| formula | space group | case | theory | theoretical band gap [eV] | observed |
|---|---|---|---|---|---|
| HfPt$_{2}$S$_{6}$ | C2/m, #12 | - | DFT-PBE | 0.76 | - |
| PbSnTe$_{3}$(11$\bar{2}$0) surface | R3m, #160 | 6.5 Å thick film | optB88-vdW | 0.31 | - |
| CsRbSe$_{4}$Te | Cm, #8 | - | HSE06@PBE | 1.50 | - |
| ORbTl(1 0 0) surface | P4/nmm, #129 | 10.2 Å thick film | HSE06@PBE | 1.05 | - |
| α-quartz SiO2 | P3121 | - | r2SCAN+rVV10 | 6.36 | band gap = 9.0 eV (quartz, approximate) |
| ilmenite-type O$_{3}$SnZn(0001) surface | - | 14.3 Å thick film | DFT-PBE | 1.72 | bulk O3SnZn (R-3): optical gap = 3.7 eV (at an unstated temperature, by optical absorption) |
| Au$_{2}$Ni$_{3}$Sn$_{2}$ | C2/m, #12 | - | DFT-PBE | 0.00 | - |
| MgSe$_{2}$Zn | R3m, #160 | - | vdW-DF-cx+U | 1.78 | - |
| alpha-GeSe | Pnma, #62 | ultrathin sheet, 2 ML | DFT-HSE06 | 1.42 | GeSe (Pnma): band gap = 1.26 eV (nanostructure, 4 layers, diffuse reflectance) |
| Sc2AlN3 | P21/m | - | DFT (LDA) | 0.25 | - |
| Al$_{3}$As$_{5}$In$_{3}$P | Cm, #8 | - | GW (G0W0@PBE) | 1.36 | - |
| Ba$_{3}$Sr(1 1 0) surface | Fm$\bar{3}$m, #225 | 6.8 Å thick film | PBE+D3(BJ) | 0.00 | - |
| Ge2SnSiO8 | P1 | - | LAK | 3.94 | - |
| ZnSiN2 | R3m | (11-20) surface, 6.1 Å film | HSE06@PBE | 2.83 | - |
| AlO$_{4}$Ta | C2/m, #12 | - | HSE06@PBE | 6.03 | - |
| delta′-NNb(11$\bar{2}$0) surface | - | 4.4 Å thick film | DFT-PBE | 0.00 | bulk NNb (δ, cubic, Fm-3m): band gap = 0 eV (a metal, no gap) |